{"formula": "BaNb2O6", "sg": "C2/m", "experiment": "BaNb2O6 (P21/c): volume 13.86 Å³/atom (diffraction)", "xc": "HSE06 hybrid DFT", "volume [Å³/atom]": 15.6}
{"formula": "beta-uranium disilicide", "experiment": "volume 20.08 Å³/atom (diffraction)", "xc": "SevenNet-0 (machine-learned potential)", "volume [Å³/atom]": 17.8}
{"formula": "Au3CuSn4", "sg": "P-3m1", "case": "neutral Au vacancy (site 2 of 4), 48-atom cell, from the pure elements", "xc": "PET-OMat-S (machine-learned potential)", "formation energy [eV]": 0.74}
{"formula": "Cl3 Li6 N1", "sg": "P-3m1", "xc": "DFT (PBEsol)", "calculated widest gap near the Fermi level [eV]": 2.071, "calculated gap between filled and empty levels [eV]": 2.071}
{"formula": "ordered In0.75Ga0.25Se", "sg": "R3m", "case": "Sn incorporated on the In sublattice (Sn_In) (site 2 of 3), substitution level 1/12", "xc": "DD-r²SCANH", "calculated gap between filled and empty levels [eV]": 0.000}
{"formula": "O1 Te1 Zr1", "sg": "Cmc2_1", "xc": "rev-vdW-DF2", "volume [Å³/atom]": 19.7}
{"formula": "As1 Ga6 N5", "sg": "P31m", "xc": "r2SCAN meta-GGA", "hole mass (harmonic mean over directions) [m_e]": 0.388, "shear modulus (Hill average) [GPa]": 92.58, "Young's modulus (Hill average) [GPa]": 233.0, "energy of mixing from GaN and GaAs in the P63mc structure [meV/atom]": 156.6, "Poisson's ratio (Hill average)": 0.258, "Vickers hardness (empirical estimate) [GPa]": 13.98}
{"formula": "Y4Au3Al", "sg": "Pmm2", "xc": "HISS", "density of states within about 0.4 eV of the Fermi level [states/eV per atom]": 0.628}
{"formula": "Nb6Mo", "sg": "C2/m", "xc": "PET-OMAD-S (machine-learned potential)", "bulk modulus [GPa]": 161}
{"formula": "Ti3 W4", "sg": "R-3m", "xc": "WC", "remark": "doubtful: it includes the strain energy of another functional's geometry", "formation energy [eV/atom]": -0.04}
{"formula": "Cd1 Se5 Sn4", "sg": "I4/mmm", "case": "(001) surface plane, thickness t = 14.7 Å", "xc": "SCAN+rVV10", "work function [eV]": 4.32}
{"formula": "Al1 Hf1 Rh1", "sg": "Pnma", "xc": "DFT (PBEsol)", "volume [Å³/atom]": 16.6}
{"formula": "FeGaAl", "sg": "I4mm", "xc": "SevenNet-l3i5 (machine-learned potential)", "lowest optical phonon at the zone centre (negative if imaginary) [cm⁻¹]": 181.0}
{"formula": "C7 Ge1 Si6 Sn2", "sg": "Cm", "case": "neutral Sn-on-Si antisite (Sn_Si) (site 4 of 6), 32 atoms/cell", "xc": "r2SCAN meta-GGA", "mean outward shift of the defect site's first shell of neighbours [Å]": 0.188, "largest shift of a host atom [Å]": 0.204}
{"formula": "Ag3 Ge1 S4", "sg": "Pmn2_1", "case": "(010) surface plane, thickness t = 13.6 Å", "xc": "GAM", "work function [eV]": 6.00}
{"formula": "B2 C1 U1", "sg": "Pmma", "experiment": "a = 6.034, b = 3.518, c = 4.107 Å (powder diffraction, on the paper's own axes)", "xc": "DFT (PBEsol)", "lattice constant a [Å]": 5.982, "lattice constant b [Å]": 3.438, "lattice constant c [Å]": 4.067}
{"formula": "Mo3 S6 Se2 Ta1", "sg": "P-6m2", "case": "P incorporated on the S sublattice (P_S) (site 3 of 3), substitution level 1/18", "xc": "HSE06+D3(BJ)", "remark": "doubtful: it includes the strain energy of another functional's geometry", "substitution energy [eV]": 1.95}
{"formula": "ordered Zr0.5Ti0.5Au3", "sg": "C2/m", "xc": "r2SCAN meta-GGA", "density of states within about 0.4 eV of the Fermi level [states/eV per atom]": 0.594}
{"formula": "Y2CBr2", "sg": "R-3m", "case": "Ge substituting for C, 1 in 7", "xc": "HSE12", "calculated widest gap near the Fermi level [eV]": 1.500, "calculated gap between filled and empty levels [eV]": 1.500}
{"formula": "Co3 Fe1 Ge1", "sg": "Cmcm", "case": "(110) surface plane, thickness t = 7.6 Å", "xc": "DFT-LDA", "density of states within about 0.2 eV of the Fermi level [states/eV per atom]": 1.079, "spin polarisation near the Fermi level [%]": -51.03, "largest spin moment on one atom [μB]": 2.895}
{"formula": "Cd4 S5 Te1 Zn2", "sg": "P3m1", "case": "Li incorporated on the Zn sublattice (Li_Zn) (next to 4 S), substitution level 1/6", "xc": "HSE06 hybrid DFT", "calculated widest gap near the Fermi level [eV]": 1.848, "calculated gap between filled and empty levels [eV]": 0.000}
{"formula": "TaNb4", "sg": "I4/m", "case": "(001) surface, 8.2 Å film", "xc": "HSE06 hybrid DFT", "work function [eV]": 3.50}
{"formula": "SrPdIn", "sg": "P31m", "case": "neutral Sr vacancy, 27-atom cell", "xc": "DFT (PBEsol)", "mean outward shift of the defect site's first shell of neighbours [Å]": -0.040, "largest shift of a host atom [Å]": 0.201}
{"formula": "InAl2PSb2", "sg": "Imm2", "xc": "r2SCAN meta-GGA", "bulk modulus [GPa]": 60}